DFT results

r²SCAN predicts that the Sr-La-Y-Ag compound SrLaYAg in P4mm has a volume of 33.8 Å3/atom.
SevenNet-0 (machine-learned potential) predicts that VMoN in P4/nmm has a volume of 11.5 Å3/atom.
r²SCAN predicts that Ag$_3$PS$_4$ in Pmn2$_1$ (under biaxial strain of +0.5% in the (001) plane) has a volume of 21.5 Å3/atom. As measured, unstrained Ag3PS4 (Pmn21) has a volume of 21.32 Å³/atom (diffraction).
r²SCAN predicts that the Zr-Rh-In compound Zr$_3$Rh$_2$In$_3$ in P-62m has a volume of 20.0 Å3/atom.